Calculated properties

formula & symmetry & system & theory & result & lab value \\
\hline
M'-yttrium tantalate & - & - & HSE06 & calculated band gap 5.70 eV & band gap = 5.1 eV (powder, absorption edge and luminescence excitation) \\
TaCo$_{4}$Be$_{3}$ (113) surface & P4/mmm, no. 123 & nonmagnetic calculation & r2SCAN & surface energy per unit area 3.10 J/m² & - \\
Y2Ir12Si7 & P-3 & - & r2SCAN & V/N 15.0 Å³/atom & - \\
LuZnFeO4 & C2/m & - & HSE06 & net magnetic moment μ 0.00 μB per atom & - \\